Simulation summary

compound, space group, system, method, remark, result, lab value
YAlBN3, #164, -, r2SCAN+rVV10, -, density of states N(E) averaged over approximately EF ± 0.4 eV 0.255 states/eV per atom, -
ScAlN2, #166, in the InAlN2 lattice, GW (G0W0 from PBE), -, calculated Eg (direct) 3.849 eV, -
In2Al2O3S3, #146, at a pressure of 10 GPa, r2SCAN, -, density of states N(E) averaged over approximately EF ± 0.2 eV 0.133 states/eV per atom, -
Mg3GeO4, #8, -, rev-vdW-DF2, -, V/N 10.9 Å^3/atom, -
MgCdZn2S4, #8, -, PBEsol, without LO-TO splitting, highest-frequency Γ mode without LO–TO splitting 361 cm^-1, -
Li4Fe4As3Bi, #99, alternating spin-up and spin-down (100) planes, rVV10, -, density of states N(E) averaged over approximately EF ± 0.4 eV 0.526 states/eV per atom; largest single-site spin moment (m_max) 1.404 μB, -
μ-Ta7Co6, -, -, PBEsol, -, enthalpy of formation -0.29 eV atom⁻¹, -
Bi2MnFeO6, #146, biaxially strained by +1% in the (0001) plane, PBEsol, -, density of states N(E) averaged over approximately EF ± 0.2 eV 0.410 states/eV per atom; DOS spin polarization near EF -95.52 %; largest single-site spin moment (m_max) 3.477 μB; energy difference ΔE with respect to the unstrained lattice 1.538 meV per atom; ⟨σ∥⟩ (tension positive) 2.509 GPa, -
SnPt2Se6, #164, uniaxial [0001] strain of +2%, PBE+D3(BJ), -, mean lateral strain ε_lat -0.298 %, -
Sb2Te3, -, isolated sheet, SCAN, -, calculated energy band gap 0.79 eV, -
TlSe-type KInS2, -, -, PBEsol, -, compression modulus 26 GPa, -
Mg2AuCu3, #166, -, PBE, -, enthalpy of formation -0.24 eV atom⁻¹, -
NiTi2O5, #63, -, PBE+U, -, enthalpy of formation -2.93 eV atom⁻¹, -
Ge4SSeTe2, #25, -, HSE06, -, calculated Eg (direct) 0.523 eV, -
NbW2Mo, #47, -, PET-OMat-S (machine-learned potential), -, enthalpy of formation -0.06 eV atom⁻¹, -
In4Se3S, P-6m2, -, LDA, doubtful: the gap is so narrow that the bands may be inverted, electron band mass 0.05 mₑ, -
Cu3Zn2Al5, #8, uniaxial [001] strain of +2.4%, PBEsol, -, mean lateral strain ε_lat -0.801 %, -
SnSi2Ge3, #119, biaxially strained by +0.75% in the (001) plane, PBE, without LO-TO splitting, highest-frequency Γ mode without LO–TO splitting 373 cm^-1, -
beta-Sn, #141, at a pressure of 1 GPa, GFN1-xTB (tight binding), -, V/N 22.1 Å^3/atom, Sn (I41/amd) at ambient pressure: volume = 27.05 Å³/atom (diffraction)
SnScSbTe4, -, isolated sheet, PW91, doubtful, ionization energy 4.55 eV, -
Hg3Ag3P2, Pmmm, -, SevenNet-0 (machine-learned potential), without LO-TO splitting, highest-frequency Γ mode without LO–TO splitting 355 cm^-1, -
Mo2Ti2CN3, #156, -, r2SCAN, -, density of states N(E) averaged over approximately EF ± 0.2 eV 0.396 states/eV per atom; DOS spin polarization near EF -31.44 %; largest single-site spin moment (m_max) 0.608 μB, -
IrPtAl2, #123, -, PBE, -, density of states N(E) averaged over approximately EF ± 0.2 eV 0.246 states/eV per atom; average Fermi velocity 8.178 10⁵ m/s, -
Ge2SiN4, #9, biaxially strained by +2.4% in the (001) plane, PBEsol, -, V/N 11.1 Å^3/atom, -
Cs4TiGeCl12, #166, -, r2SCAN, -, V/N 30.7 Å^3/atom, -
Y4HfZrO10, #38, biaxially strained by +0.75% in the (100) plane, PBE, -, hole effective mass (harmonic mean over directions) 1.696 mₑ; energy difference ΔE with respect to the unstrained lattice 1.421 meV per atom; ⟨σ∥⟩ (tension positive) 2.097 GPa, -
ScCdSi, P-6m2, -, PET-OMat-S (machine-learned potential), -, elastic tensor component C44 49.15 GPa; highest Γ-point phonon frequency of the simulation cell 266.5 cm^-1; ν (Hill average) 0.350; polycrystalline longitudinal sound velocity 4.424 km/s; polycrystalline shear wave velocity 2.124 km/s; θD from elastic constants 264.8 K, -
Cd5ZnTe6, #146, -, WC, -, calculated Eg (direct) 0.797 eV, -
B1 BaO, -, -, rSCAN, -, V/N 21.2 Å^3/atom, -
InAlAsN, Pmm2, -, PBE, -, distance from Al to its farthest first-shell neighbor 1.905 Å, -
Fe6NbPb4O16, #5, -, PBE+U, -, lattice constant a 14.13 Å; length of lattice vector b 10.09 Å; lattice parameter c 10.03 Å; conventional unit cell angle β 134.6 deg, -
La2RuAl8, #123, -, PBEsol, -, density of states N(E) averaged over approximately EF ± 0.4 eV 0.374 states/eV per atom, -